Calculated properties

## rock salt TaC, +1.6% biaxial strain parallel to (001)
MACE-MPA-0 (machine-learned potential) results
remark: without LO-TO splitting
highest optical phonon frequency at Γ: 454 cm-1

## PbCdSe2 [R-3m]
PET-OMAD-S (machine-learned potential) results
remark: without LO-TO splitting
highest optical phonon frequency at Γ: 157 cm-1

## hexagonal PdS [P6₃/mmc]
PBEsol results
remark: without LO-TO splitting
highest optical phonon frequency at Γ: 222 cm-1
measured: PdS (tetragonal PdS, P42/m): highest zone-centre phonon 400.1 cm⁻¹ (ceramic, 10 K, Raman scattering)

## tetragonal Hf₂Ga [I4/mcm]
PBEsol results
remark: without LO-TO splitting
highest optical phonon frequency at Γ: 242 cm-1

## cubic LiAlSi [F4̄3m], -1% biaxial strain parallel to (110)
PBEsol+D3(BJ) results
remark: without LO-TO splitting
highest optical phonon frequency at Γ: 406 cm-1

## rock salt ZrN, -1.5% biaxial strain parallel to (001)
PBEsol results
remark: without LO-TO splitting
highest optical phonon frequency at Γ: 544 cm-1

## rock salt ScN [Fm3̄m], +2.25% biaxial strain parallel to (001)
WC results
remark: without LO-TO splitting
highest optical phonon frequency at Γ: 352 cm-1
measured: ScN (Fm-3m): highest zone-centre phonon 340.7 cm⁻¹ (film, spectroscopic ellipsometry)

## cubic Ti₃CdN [Pm3̄m]
PET-OMat-S (machine-learned potential) results
remark: without LO-TO splitting
highest optical phonon frequency at Γ: 600 cm-1

## zinc blende InP [F4̄3m]
LDA results
remark: without LO-TO splitting
highest optical phonon frequency at Γ: 303 cm-1
measured: highest zone-centre phonon 304 cm⁻¹ (at room temperature, by Raman scattering, on a single crystal)

## cubic Be₂C [Fm3̄m]
PET-OMAD-S (machine-learned potential) results
remark: without LO-TO splitting
highest optical phonon frequency at Γ: 688 cm-1

## tetragonal BaBe₂N₂ [I4/mcm]
PBEsol results
remark: without LO-TO splitting
highest optical phonon frequency at Γ: 1011 cm-1

## trigonal HgZn₂S₂Te [P3m1]
PBEsol results
remark: without LO-TO splitting
highest optical phonon frequency at Γ: 317 cm-1

## tetragonal CaCrSe₄ [I4₁/amd]
PET-OMAD-S (machine-learned potential) results
remark: without LO-TO splitting
highest optical phonon frequency at Γ: 407 cm-1

## delta-Al₃Ni₂ [P3̄m1]
PET-OMAD-S (machine-learned potential) results
remark: without LO-TO splitting
highest optical phonon frequency at Γ: 375 cm-1

## trigonal SrGaGeH [P3m1]
PBEsol results
remark: without LO-TO splitting
highest optical phonon frequency at Γ: 1129 cm-1

## tetragonal Zn₂SeTe [P4̄m2], external pressure of 4 GPa
PBEsol results
remark: without LO-TO splitting
highest optical phonon frequency at Γ: 224 cm-1

## hcp Mg [P6₃/mmc], (101̄0)-plane biaxial strain: +4.5%, cell clamped out of plane
EAM (force field) results
remark: without LO-TO splitting
highest optical phonon frequency at Γ: 202 cm-1
measured: unstrained Mg (hcp, P63/mmc): highest zone-centre phonon 7.23 THz (290 K, Γ3+ mode, from force-constant fit to measured phonon data)

## β-tin Si [I4₁/amd]
PBEsol results
remark: without LO-TO splitting
highest optical phonon frequency at Γ: 335 cm-1
measured: Si (diamond cubic, Fd-3m): highest zone-centre phonon 520 cm⁻¹ (single crystal, micro-Raman)

## cubic Cs₂NiF₆ [Fm3̄m]
PBEsol results
remark: without LO-TO splitting
highest optical phonon frequency at Γ: 628 cm-1

## A15-type V₃Ge
PBEsol results
remark: without LO-TO splitting
highest optical phonon frequency at Γ: 279 cm-1

## TaW2MoC4 [Pmm2]
SevenNet-0 (machine-learned potential) results
remark: without LO-TO splitting
highest optical phonon frequency at Γ: 690 cm-1

## zinc blende HgS
PET-OMAD-S (machine-learned potential) results
remark: without LO-TO splitting
highest optical phonon frequency at Γ: 169 cm-1
measured: HgS (F-43m): highest zone-centre phonon 177 cm⁻¹ (film, optical spectra)

## B2 AuLu
PBEsol results
remark: without LO-TO splitting
highest optical phonon frequency at Γ: 90 cm-1

## tetragonal TaRuCo₂ [P4/mmm]
SevenNet-l3i5 (machine-learned potential) results
remark: without LO-TO splitting
highest optical phonon frequency at Γ: 222 cm-1